Simulation summary

PtK₂S₂ (Cmc2₁, No. 36) (at 3 GPa) was studied in MACE-MPA-0 (machine-learned potential), where its volume equals 23.7 Å³ per atom. Experiment gives PtK2S2 (Immm) at ambient pressure a volume of 23.82 Å³/atom (diffraction).
Lu2ZnSb (Amm2) was studied in r²SCAN-L, where its volume equals 23.6 Å³ per atom.
Within PBEsol, Pb₅SnSi₂ (Amm2, No. 38) is found to have a calculated band gap of 0.00 eV.
ZnCaGe (Cmcm, No. 63) was studied in PET-OMat-S (machine-learned potential), where its volume equals 21.8 Å³ per atom.
YEu₄Ba (P4/mmm, No. 123) was studied in SevenNet-l3i5 (machine-learned potential), where its elastic constant C44 equals 8.76 GPa, its Poisson's ratio (Hill average) equals 0.319, its longitudinal speed of sound in a polycrystal equals 2.115 km/s, its transverse speed of sound in a polycrystal equals 1.091 km/s and its elastic Debye temperature equals 103.1 K.
Within HSE06, PbInScI₆ (P312, No. 149) is found to have a volume of 45.4 Å³ per atom.
Within HSE06, ordered Hf₀.₅Ti₀.₅GeTe (P4mm, No. 99) is found to have a bulk modulus of 102 GPa.
Within HSE06, ZnHg₂BeTe₄ (Pmm2, No. 25) is found to have a volume of 30.1 Å³ per atom.
Within HSE12, ordered K₀.₂₅Na₀.₂₅Li₀.₅BeP (C2/m, No. 12) is found to have a calculated smallest direct gap of 2.440 eV.
Within PBEsol on HSE06 bands+SOC, Rb2Mg2PAs (P4mm) (remark: doubtful: a label or description may not fit the structure that was computed) is found to have a hole mobility at 300 K (mean over directions) of 21.15 cm²/(V s).
Sc4AuGa3 (P4/mmm) was studied in PBEsol, where its bulk modulus equals 92 GPa.
SnPb₂SSe₂ (P3̄m1, No. 164) (+2% biaxial strain in the (10-10) plane, other dimensions held) was studied in r2SCAN, where its lowest optical phonon at the zone centre (negative if imaginary) equals -57.77 cm⁻¹.
3R-WS₂ (R3m, No. 160) (+2.4% shear strain between [11-20] and [1-100]) was studied in HSE06+D3, where its calculated band gap equals 1.70 eV. As measured, unstrained WS2 (3R, R3m) has an optical gap of 2.07 eV.
Within PBEsol, BiNaF₄ (I4₁/amd, No. 141) (on the lattice of AgBiF4) is found to have a lowest optical phonon at the zone centre (negative if imaginary) of -44.53 cm⁻¹, a mean electronic relative permittivity of 2.803, a long-wavelength refractive index (mean over directions) of 1.674 and a birefringence (extraordinary less ordinary index) of 0.080.
Within HSE06, AlIn₅ (C2/m, No. 12) (remark: doubtful: it relaxed to a cell whose proportions differ from the given one's by over 8%) is found to have a formation energy of 0.08 eV per atom.
NiTe2 (Pnnm) was studied in PET-OMat-S (machine-learned potential), where its formation energy equals -0.20 eV per atom. In experiments on NiTe2 (P-3m1), the formation enthalpy is -21 kcal/mol (298 K).